First-principles data

[DFT (PBE)] CdMnSe2 [I4_1/amd]: largest local spin magnetic moment μ_spin = 4.261 μB
[PBE+D3(BJ)] TaWMo2Se8 [Pmm2], (010) in-plane biaxial strain of +3%: average volume per atom = 21.1 Å³/atom
[DFT (PBE)] TaMo3 [Pmma]: calculated density = 11.92 g/cm^3, mean nearest-neighbor separation = 2.751 Å, length of lattice vector a = 4.528 Å, lattice parameter b = 4.503 Å, c-axis lattice parameter = 6.404 Å
[MACE-MPA-0 (machine-learned potential)] FeCoSn2 [P6/mmm], +3.6% biaxial (0001) strain at constant perpendicular cell length: strain-induced change in total energy = 37.62 meV per atom, avg. in-plane stress (+ = tension) = 8.647 GPa
[DFT (PBEsol)] TaNbC2 [P4/mmm], +1% biaxial strain in the (110) plane: ε⊥ (normal to the (110) plane) = -0.370 %
[DFT (LDA)] NbMoSe2Te2 [P3m1]: average volume per atom = 22.9 Å³/atom
[PBE0@PBE] Ge8S3Se4Te [Pm]: theoretical direct band gap = 1.645 eV
[PBEsol+U] lithium chromite (LiCrO2) [C2/m]: largest local spin magnetic moment μ_spin = 2.724 μB; vs expt.: LiCrO2 (R-3m): ordered moment = 2.68 μB (for Cr, give or take 0.13)
[DFT (PBEsol)] HgZn5Te6 [Cm], -3% biaxial (100) strain at constant perpendicular cell length: me* = 0.08 m₀
[PBE+D3] In2NP [P3m1], +1.6% [1-100] uniaxial strain, lateral dimensions fixed: electronic density of states near the Fermi level (within about 0.2 eV) = 0.122 states/eV per atom, strain-induced change in total energy = 1.842 meV per atom, uniaxial stress (+ tensile, − compressive) = 1.801 GPa
[DFT (r2SCAN)] ZrTiSi4 [F222], (010) in-plane biaxial strain of -0.8%: longest center-to-vertex distance in the Si coordination polyhedron = 3.309 Å, ε⊥ (normal to the (010) plane) = 0.192 %
[DFT (PBEsol)] 39R-carborundum, (0001) in-plane biaxial strain of +4.5%: me* = 0.43 m₀; vs expt.: unstrained SiC (alpha, wurtzite, P63mc): electron mass = 0.6 m_e (300 K)